First-principles data

Calculations on MnFeNi2 (Pmm2, #25) with PBEsol yield a density of states within about 0.4 eV of the Fermi level of 1.194 states/eV per atom, a spin polarisation near the Fermi level of 16.49 % and a largest spin moment on one atom of 2.433 μB.
Calculations on MoPb2 (P6422) (-1.5% uniaxial strain along [1-100]) with LDA yield an energy relative to the unstrained cell of 1.783 meV/atom and a uniaxial stress, positive in tension of -1.890 GPa.
Calculations on HgV2P4O14 (P-1) with r2SCAN yield a largest spin moment on one atom of 1.850 μB.
Calculations on Ni (Fm-3m) (spins alternating (001) planes) with PBE (remark: doubtful) yield a density of states within about 0.4 eV of the Fermi level of 2.146 states/eV per atom.
Calculations on TaNb2VO10 (Pm) (at 1.5 GPa) with r2SCAN yield a hole mass (harmonic mean over directions) of 2.204 m_e.
With PBE, we obtain for W2NbC3 (P-3m1, #164) a volume of 11 Å³ per atom.
Calculations on Fe13Mn3 (P4/mmm, #123) with PBE yield a density of states within about 0.4 eV of the Fermi level of 1.080 states/eV per atom, a spin polarisation near the Fermi level of 42.98 % and a largest spin moment on one atom of 2.285 μB.
With MACE-MPA-0 (machine-learned potential), we obtain for Ga2In3P5 (Imm2, #44) a volume of 24 Å³ per atom.
With LDA, we obtain for α-Sn (Fd-3m) (+1% biaxial strain in the (111) plane) a density of states within about 0.2 eV of the Fermi level of 0.073 states/eV per atom, an energy relative to the unstrained cell of 1.642 meV/atom and a mean in-plane stress, positive in tension of 0.828 GPa.
Calculations on Si5C (I-4m2, #119) with PET-MAD-S 1.6 (machine-learned potential) yield a volume of 16 Å³ per atom.
With PBE, we obtain for Cs2HgO2 (I4/mmm, #139) a volume of 30 Å³ per atom. Measurements on it find a volume of 27.46 Å³/atom (diffraction).
With rigid-ion Morse (force field), we obtain for MgZnO2 (Pmn2_1, #31) (-0.8% biaxial strain parallel to (001)) a volume of 12 Å³ per atom.
With PBEsol, we obtain for Co3PtPd8Ni4 (R3m, #160) (pressurized to 4 GPa) a lattice constant a of 2.645 Å, a lattice constant c of 101.2 Å, a density of 11.85 g/cm³, a mean distance to the nearest neighbour of 2.534 Å, a shortest distance from Pd to its first shell of neighbours of 2.551 Å and a longest distance from Pd to its first shell of neighbours of 2.780 Å.
Calculations on LaYO3 (P3m1, #156) with PW91 yield a volume of 15 Å³ per atom.
Calculations on beta-Ge3N4 (P63 before optimization) with PBE (remark: without LO-TO splitting) yield a highest zone-center phonon of 866 cm⁻¹. Measurements on Ge3N4 (Fd-3m) find a highest zone-centre phonon of 856 cm⁻¹ (powder, Raman spectroscopy).
Calculations on berlinite AlPO4 (P3_121, #152) with PBE yield a volume of 14 Å³ per atom. Experiment gives it a volume of 12.89 Å³/atom (diffraction).
Calculations on GeSi3O8 (P3, #143) (-4.5% [1-100] uniaxial strain, lateral dimensions fixed) with PBEsol (remark: doubtful) yield a hole mass (harmonic mean over directions) of 2.496 m_e.
With HSE06@PBE, we obtain for a sheet of Tl2O a calculated smallest direct gap of 1.476 eV.
With PBEsol, we obtain for In2AlN2As (Imm2, #44) a density of states within about 0.2 eV of the Fermi level of 0.037 states/eV per atom.
With PBE+D3(BJ), we obtain for ZnSnO2 (P4mm, #99) a calculated band gap of 1.5 eV.
With HSE06@PBE, we obtain for Ruddlesden-Popper Ba2ZrS4 ((001) plane strained biaxially by +1%, remaining dimensions unchanged) a calculated smallest direct gap of 1.819 eV.
With PBEsol, we obtain for La3Ru4Fe4B6 (Fmm2, #42) a magnetic moment of 0.2 μB per atom.
With PBE+D3(BJ), we obtain for Ga4Se3S (P3m1, #156) a mean distance to the nearest neighbour of 2.436 Å, a lattice constant a of 3.728 Å and a mean distance from the Ga site to its 4 nearest neighbours of 2.444 Å.
With PET-MAD-S 1.6 (machine-learned potential), we obtain for In5GaSb6 (Cm, #8) a lowest optical phonon at the zone centre (negative if imaginary) of 37.15 cm⁻¹.